DFT results

* Ba4Sr3MgGe4 (Pm): hybrid DFT (HSE06) volume 34.7 Å³ per atom
* orthorhombic LaTiO3, ε_[001] = -0.8%, uniaxial: DFT-PBEsol volume 12.0 Å³ per atom; vs experiment: unstrained LaTiO3 (Pnma): volume 12.52 Å³/atom (diffraction)
* C10H6Br2N2O4 (P-1), at 1 GPa: r²SCAN+D3(BJ) volume 11.3 Å³ per atom
* Ge2ZrSnO6 (Pm): hybrid DFT (HSE06) volume 14.0 Å³ per atom
* ordered AlSe0.5S0.5 (R3m): PET-OMat-S+D3(BJ) (machine-learned potential) volume 22.9 Å³ per atom
* Li4OBr2 (I4/mmm), +1% (110) biaxial strain: AM05 volume 15.4 Å³ per atom
* LaYGeN2O2 (P3m1): SevenNet-0 (machine-learned potential) volume 17.3 Å³ per atom
* V2Ta3Nb2C7 (R3m): DFT (r2SCAN) volume 10.6 Å³ per atom
* TaSn3SSe7 (P3m1): SCAN+rVV10 volume 24.9 Å³ per atom
* Ni3PtCu (R3m), at 2.5 GPa: DFT-PBEsol volume 11.7 Å³ per atom
* PtAgIr6 (P4/mmm): hybrid DFT (HSE06) volume 14.5 Å³ per atom
* Pd5Ag2Te (I4mm), ε_[001] = -2.4%, uniaxial: hybrid DFT (HSE06) volume 16.6 Å³ per atom
* Zr4C2PO (R-3m): SG4 volume 13.7 Å³ per atom
* PtPd4Cu3 (Pmmm): DFT-PBEsol volume 13.5 Å³ per atom
* HfRhIn5 (P4/mmm): DFT-PBEsol volume 21.1 Å³ per atom
* ordered HgS0.25Se0.25Te0.5 (I-4), +0.8% (100) biaxial strain: N12 volume 31.5 Å³ per atom
* CsCl3 (R-3m): DFT (r2SCAN) volume 49.2 Å³ per atom
* ordered K0.25Li0.75HSe (P2): PET-OMAD-S (machine-learned potential) volume 19.9 Å³ per atom
* HfSTe (Aem2): r²SCAN+rVV10 volume 27.1 Å³ per atom
* Hf3Sn (Pm-3n): HSE12s volume 21.4 Å³ per atom
* Ti3CoBi (P2_1/m): hybrid DFT (HSE06) volume 18.1 Å³ per atom
* ordered In0.5Ga0.5Te (I222): DFT (r2SCAN) volume 31.0 Å³ per atom
* Zr3S2Se2Te2 (P3m1), P3m1 configuration, 21% heteroatomic pairs: rev-vdW-DF2 volume 26.6 Å³ per atom
* scheelite-type BaMoO4, -3% (001) biaxial strain: hybrid DFT (HSE06) volume 16.3 Å³ per atom; vs experiment: unstrained BaMoO4 (I41/a): volume 16.67 Å³/atom (298 K, diffraction)